Simulation summary

Compound	Space group	Functional	Volume [Å³/atom]	expt.
InPS4	I-4	BLYP	28.8	volume = 23.87 Å³/atom (diffraction)
cerium dialuminide	Fd-3m	rev-vdW-DF2	20.8	volume = 21.74 Å³/atom (diffraction)
Cs2W3O9(TeO3)	P63	BLYP	17.9	volume = 16.03 Å³/atom (296 K, diffraction)
tetrahydroxydiboron	P2_1/c	vdW-DF-cx	8.9	volume = 8.98 Å³/atom (273 K, diffraction)
β-manganese sulfide	F-43m	BEEF-vdW	21.6	volume = 21.95 Å³/atom (diffraction)
α-beryllium bromide	-	HSEsol	29.9	volume = 26.77 Å³/atom (diffraction)
C15 ZrCo2	-	PET-OMat (a learned potential that was trained on PBE), at its own relaxed structure and not DFT's	13.7	volume = 13.89 Å³/atom (diffraction)
K	Im-3m	r2SCAN, at 300 K with vibrations	80.4	volume = 72.23 Å³/atom (78 K, diffraction)
beta-lead dioxide	-	PBE+D3	14.5	volume = 13.88 Å³/atom (diffraction)
tetragonal CeC2	I4/mmm	PBE+D3	14.5	volume = 16.21 Å³/atom (diffraction)
face-centered cubic palladium	-	vdW-DF3-opt2	14.9	volume = 14.75 Å³/atom (diffraction)
Li2In2GeSe6	Cc	HSE06 hybrid DFT	26.6	volume = 25.68 Å³/atom (296 K, diffraction)
pyrite-type RhSe2	Pa-3	SCAN	18.2	volume = 17.84 Å³/atom (diffraction)
Be2SiO4	R-3	r2SCAN0	8.7	volume = 8.75 Å³/atom (298 K, diffraction)
C15 NbCr2	Fd-3m	optB86b-vdW	13.7	volume = 14.13 Å³/atom (diffraction)
A15 Nb3Au	-	optB88-vdW	17.9	volume = 17.56 Å³/atom (diffraction)
Gd-211 (Gd211)	-	HSE06 hybrid DFT	14.1	volume = 14.16 Å³/atom (diffraction)
Sc5Si3	P6_3/mcm	revTPSS	19.3	-
Ni2TiAl	Fm-3m	BLYP	13.3	-
B2 ScRu	Pm-3m	r2SCANh	16.2	volume = 16.43 Å³/atom (diffraction)
Tl2SnS3	C2/m	B3LYP	32.4	volume = 27.15 Å³/atom (diffraction)
HoPt3	Pm-3m	optB86b-vdW	17.0	volume = 16.78 Å³/atom (diffraction)
aluminum iodide	P2_1/c	DFT (PBE)	54.8	volume = 41.17 Å³/atom (diffraction)
Ba2Cu3O4Cl2	I4/mmm	HSE06+D3	18.3	volume = 19.10 Å³/atom (diffraction)